Simulation summary

We ran r2SCAN on cubic MoIrAl3 (P2_13, no. 198) and found that its volume per atom is 15.4 Å^3/atom.
When orthorhombic LaNdMn2As2Te2 (Pmm2, no. 25) is calculated with r2SCAN+rVV10 (remark: 4f levels left out), the calculated energy gap is 0.33 eV.
When a (210)-oriented surface of orthorhombic TiMnSi (Pnma, no. 62) is calculated with r2SCAN, the E_surf is 1.92 J m⁻².
When tetragonal Nb9O14 (P4mm, no. 99) is calculated with r2SCAN, the volume per atom is 12.5 Å^3/atom.
We ran r2SCAN+rVV10 on tetragonal Ru3AlSb4 (P4/nmm, no. 129) and found that its formation energy is -0.19 eV atom⁻¹.
We ran r2SCAN on cubic Ti2MoGa (Fm-3m, no. 225) and found that its magnetic moment is 0.00 μB per atom.
We ran r2SCAN+U+rVV10 on CaCu2O3 (Cmmm) and found that its magnetic moment is 0.00 μB per atom.
When orthorhombic CaNi3Se4 (Pmma, no. 51) is calculated with r2SCAN, the formation energy is -0.79 eV atom⁻¹.
We ran r2SCAN+U+rVV10 on BiCoMn2O6 (P-3m1) and found that its ρ_calc is 6.64 g/cm^3, its signed distance to the hull of all other phases (positive above) is 259 meV per atom and its density of states at the Fermi level is 0.22 per eV per atom.
We ran r2SCAN on tetragonal OsV2O6 (P-42_1m, no. 113) and found that its ρ_calc is 7.10 g/cm^3, its signed distance to the hull of all other phases (positive above) is 14 meV per atom, its crystal binding energy relative to isolated atoms is 5.94 eV atom⁻¹ and its density of states at the Fermi level is 0.12 per eV per atom.
When a (001)-oriented surface of orthorhombic HgSnSe (Cmme, no. 67) is calculated with r2SCAN+rVV10, the WF is 4.09 eV.
We ran r2SCAN on trigonal Ba2SrSn6 (P-31m, no. 162) and found that its ρ_calc is 5.66 g/cm^3, its signed distance to the hull of all other phases (positive above) is 8 meV per atom, its crystal binding energy relative to isolated atoms is 3.48 eV atom⁻¹ and its density of states at the Fermi level is 0.06 per eV per atom.
When cubic Co4B6O13 (I-43m, no. 217) (double counting: following, bands: pbesol, kelvin: 600) is calculated with PBEsol+DMFT at 600 K, the proportion of states on the magnetic ions at the poorer edge of the DMFT band gap, defined as 0 if the gap is absent or set by a broad band is 85 %.
When hexagonal WOsC (P6_3mc, no. 186) is calculated with r2SCAN, the volume per atom is 11.8 Å^3/atom.
We ran r2SCAN on a (100)-oriented surface of orthorhombic CdGa2Sb2Te (Imm2, no. 44) and found that its E_surf is 0.45 J m⁻².
When tetragonal PdCu4 (P4_2/m, no. 84) is calculated with r2SCAN, the bulk modulus is 168 GPa.
When orthorhombic manganese ferrite (MnFe2O4) (Cmcm, no. 63) is calculated with r2SCAN+U, the ρ_calc is 5.42 g/cm^3 and the signed distance to the hull of all other phases (positive above) is 83 meV per atom. Experimentally, MnFe2O4 (jacobsite, Fd-3m) has a density of 4.95 g/cm³.
When tetragonal Ni8Pt (I4/mmm, no. 139) is calculated with r2SCAN, the magnetic moment is 0.72 μB per atom.
We ran r2SCAN on the (211) surface of Nb3Pd (Pm-3n) and found that its WF is 3.95 eV.
We ran r2SCAN on monoclinic Mg2BeO3 (C2/c, no. 15) and found that its magnetic moment is 0.00 μB per atom.
We ran r2SCAN on a (21-33)-oriented surface of trigonal Nb2W3Mo4 (P-3m1, no. 164) and found that its E_surf is 3.29 J m⁻².
We ran HSE06 on monoclinic CaMgCu2As2 (P2_1/m, no. 11) and found that its calculated energy gap is 0.24 eV.
We ran the RPA on a second structure type (on r2SCAN's orbitals) on cubic zirconia (type: rutile) and found that its relative energy ΔE of the rutile-type structure (RPA) is 25 meV per atom and its abs(ΔE_RPA) relative to the rutile phase is 25 meV per atom.
When tetragonal LiCoGe (P4/nmm, no. 129) is calculated with r2SCAN, the ρ_calc is 5.25 g/cm^3, the signed distance to the hull of all other phases (positive above) is -2 meV per atom, the crystal binding energy relative to isolated atoms is 3.62 eV atom⁻¹ and the density of states at the Fermi level is 0.28 per eV per atom.
When rhombohedral perovskite cesium germanium iodide is calculated with AFQMC on the volume (with the RPA's size correction and r2SCAN's curve), the AFQMC atomic volume is 43.06 Å^3/atom. In experiments on CsGeI3 (R3m), the volume is 42.79 Å³/atom (293 K, diffraction).
We ran r2SCAN on the (11-20) surface of CuNiO3 (R-3) and found that its WF is 6.44 eV.
We ran r2SCAN+rVV10 on Hg2OS (P2) and found that its calculated energy gap is 1.09 eV.
When CuNiCoSnS4 (P2) is calculated with r2SCAN+rVV10, the magnetic moment is 0.00 μB per atom.
We ran r2SCAN+rVV10 on tetragonal NiCoSnS4 (P4_122, no. 91) and found that its volume per atom is 18.3 Å^3/atom.
When BaMnCrO6 (P21/c) is calculated with r2SCAN+U, the volume per atom is 14.2 Å^3/atom.
We ran derived from AFQMC on cohesion (with the RPA's size correction) on CsInO2 (R-3m) and found that its correlation energy contribution to cohesion is 2.00 eV atom⁻¹.
We ran r2SCAN+U on a (0001)-oriented surface of trigonal FeMoF6 (P-3m1, no. 164) (remark: may be polar) and found that its E_surf is 0.64 J m⁻².